When WTi3Si4 in Pmm2, orthorhombic (at 6 GPa) is calculated with r2SCAN, the longest W–X distance (X = first-shell neighbor) is 2.946 angstrom and the volumetric strain is -3.570 %.
When TaNbC in P3m1, trigonal (P3m1 order with 33% unlike pairs) is calculated with PET-OMat-S (machine-learned potential), the atomic volume is 14.1 A^3/atom.
We ran rigid-ion Morse (force field) on alpha-quartz silica (+1% uniaxial strain along [1-100]) (remark: without LO-TO splitting) and found that its highest-frequency Γ mode without LO–TO splitting is 1052 cm^-1. When unstrained SiO2 (P3221) is measured, the highest zone-centre phonon is 1157 cm⁻¹ (1.5 K, infrared reflectivity fit).
When ordered GeSe0.8Te0.2 in C2/m, monoclinic is calculated with optB88-vdW (remark: doubtful: the gap is so narrow that the bands may be crossed or inverted), the computed bandgap is 0.13 eV.
We ran PBEsol on ordered In0.5Ga0.5N in P3m1, trigonal (remark: doubtful: the gap is so narrow that the bands may be crossed or inverted) and found that its computed lowest direct band-gap energy E_dir is 0.120 eV. Measurements on In0.5Ga0.5N (alloy, wurtzite, P63mc) find a band gap of 1.75 eV (film, 295 K, optical absorption).
When tetragonal rutile tin dioxide (+3% biaxial strain in the (001) plane, other dimensions held) is calculated with PW91, the energy relative to the unstrained structure is 21.04 meV per atom and the average of the two in-plane principal stresses (tension taken as positive) is 7.968 GPa.
When ordered Cd0.5Zn0.5Te in P3m1, trigonal (-1.5% biaxial strain in the (0001) plane) is calculated with PBE+SOC, the computed bandgap is 0.55 eV.
We ran LDA on iron arsenic sulfide (FeAsS) in P21/c, monoclinic (-1% biaxial strain in the (100) plane) and found that its atomic volume is 13.4 A^3/atom. In the lab, unstrained FeAsS (P21/c) shows a volume of 14.62 Å³/atom (diffraction).
When IrPd3 in P-6m2, hexagonal is calculated with LDA, the D_calc is 15.11 g/cm³, the ⟨dNN⟩ is 2.694 angstrom, the lattice parameter a is 2.702 angstrom, the unit cell dimension c is 17.77 angstrom and the ⟨dNN⟩ (Pd site, 12-fold coordination) is 2.712 angstrom.
We ran PET-MAD-S 1.6 (machine-learned potential) on ordered Si0.5Sn0.5 in P63mc, hexagonal and found that its atomic volume is 27.4 A^3/atom.
We ran PBEsol on ordered Na0.5Li0.5NbO3 in R3, rhombohedral (+3% biaxial strain in the (11-20) plane) and found that its atomic volume is 12.4 A^3/atom.
We ran PBEsol on Cd2PCl in P3m1 and found that its atomic volume is 27.4 A^3/atom.
We ran PBEsol on Mn3Fe4Co in C2/m, monoclinic and found that its lattice parameter a is 7.870 angstrom, its lattice parameter b is 5.537 angstrom, its unit cell dimension c is 5.587 angstrom, its D_calc is 8.558 g/cm³, its ⟨dNN⟩ is 2.406 angstrom and its β (conventional cell) is 134.6 °.
When orthorhombic germanium monosulfide is calculated with optB88-vdW, the VRH shear modulus G is 20.61 GPa, the polycrystalline Young's modulus (Hill) is 50.52 GPa and the Hill-averaged Poisson ratio is 0.225.
When InSbSe2Te in R3m, rhombohedral (+2% biaxial strain in the (0001) plane, other dimensions held) is calculated with MACE-MPA-0+D3(BJ) (machine-learned potential), the energy relative to the unstrained structure is 6.572 meV per atom and the average of the two in-plane principal stresses (tension taken as positive) is 1.834 GPa.
We ran PBE on tungsten disulfide (WS2) in Pnma, orthorhombic (remark: doubtful: it includes the strain energy of another functional's geometry) and found that its E_form is -0.26 eV/atom. Experimentally, WS2 (P63/mmc) has a formation enthalpy of -259.41 kJ/mol (298 K).